When the (11-20) ordered AlAs0.5Sb0.5 surface in R3m, No. 160 (thickness t = 8.4 Å) is calculated with DFT-HSE06, the EA is 4.02 eV.
We ran DFT-PBE on the (110) ordered Ge0.25Si0.75 surface in Cmcm, No. 63 (film thickness: 12.7 Å, termination: H) and found that its EA is 3.74 eV.
When the (11-20) Al3P2As surface in P3m1, No. 156 (thickness t = 3.9 Å) is calculated with DFT-PBE, the EA is 3.74 eV.
We ran PBE+D3(BJ) on a sheet of Ga2SeS in P-3m1 (3 layers) (remark: doubtful) and found that its EA is 4.10 eV.
We ran DFT-r2SCAN on the (100) ordered Cd0.8Zn0.2S0.6Se0.4 surface in Imm2, No. 44 (thickness t = 6.2 Å) and found that its EA is 3.86 eV.
When a freestanding sheet of GeI2 in R-3m, No. 166 (1L) is calculated with DFT (LDA), the EA is 3.84 eV.
In experiments on Al2O3 (phase not stated), the electron affinity is 1 eV. When the (100) θ-Al2O3 surface in C2/m, No. 12 (thickness t = 11.6 Å) is calculated with DFT-HSE06, the EA is 2.24 eV.
When a freestanding sheet of MoSTe is calculated with DFT (LDA) (remark: doubtful), the EA is 3.51 eV.
In the lab, Cu2O (cuprite, Pn-3m) shows an electron affinity of 3.2 eV. When the (111) face of copper oxide Cu2O in Pn-3m, No. 224 (thickness t = 4.9 Å) is calculated with PBE+D3, the EA is 4.41 eV.
When a freestanding sheet of AlNbN2Br2 in Pm, No. 6 (1L) is calculated with HSE06@PBE, the EA is 3.76 eV.
We ran DFT-PBE on the (110) PbSn4SeTe4 surface in I4mm, No. 107 (thickness t = 9.6 Å) and found that its EA is 3.85 eV.
In the lab, SiO2 (amorphous) shows an electron affinity of 0.9 eV (298 K). When the (110) rutile-type SiO2 surface (thickness t = 8.9 Å) is calculated with DFT-PBE, the EA is 4.11 eV.
When the (11-20) Ga2NP surface in R3m, No. 160 (thickness t = 7.0 Å) is calculated with vdW-DF-cx, the EA is 4.13 eV.
When a freestanding sheet of PbSiN2 in P3m1, No. 156 (1L) is calculated with HSE06@PBE (remark: doubtful), the EA is 4.56 eV.
As measured, ZnSe (F-43m) has an electron affinity of 4.09 eV (300 K). When the (10-10) 2H-ZnSe surface (thickness t = 13.8 Å) is calculated with DFT-PBEsol, the EA is 4.05 eV.
When a sheet of MgCdCl4 is calculated with DFT-PBEsol, the EA is 3.64 eV.